Simulation summary

Experiment gives Ba2NH (R-3m) a volume of 23.97 Å³/atom (293 K, diffraction). With PET-OMAD-S (machine-learned potential), we obtain for Ba2NH (R-3m, No. 166) a volume per atom of 23.2 Å³ per atom.